DFT results

orthorhombic Ga5P2As2Sb (No. 44) was studied in HSE06+D3(BJ), where its theoretical band gap equals 1.29 eV. Within GW (G0W0 from PBE), monoclinic In2GaAlS6 (No. 8) is found to have a theoretical band gap of 1.92 eV. Within DFT (PBE), tetragonal KMgLaN2 (No. 115) (at 3 gigapascals) is found to have a theoretical band gap of 0.19 eV. trigonal YScInN3 (No. 156) (keeping the YScGaN3 lattice) was studied in HSE06 hybrid DFT, where its theoretical band gap equals 2.23 eV. orthorhombic HfTaSi4 (No. 51) (keeping the TiTaSi4 lattice) was studied in r2SCAN meta-GGA, where its theoretical band gap equals 0.00 eV. Within DFT (PBEsol), orthorhombic Nb2ZrMoO8 (No. 25) (uniaxial strain ∥ [010]: +1.5%) is found to have a theoretical band gap of 0.00 eV. Within GW (G0W0 from PBE), Janus SnSSe (P3m1) (+2.4% uniaxial strain along [11-20]) is found to have a theoretical band gap of 1.04 eV. When SnSSe (alloy, P-3m1) is measured, the band gap is 1.59 eV (nanostructure, diffuse reflectance). Within DFT-LDA, rhombohedral AlInGa2S6 (No. 146) (+3% strain along [11-20], no Poisson relaxation) is found to have a theoretical band gap of 0.72 eV.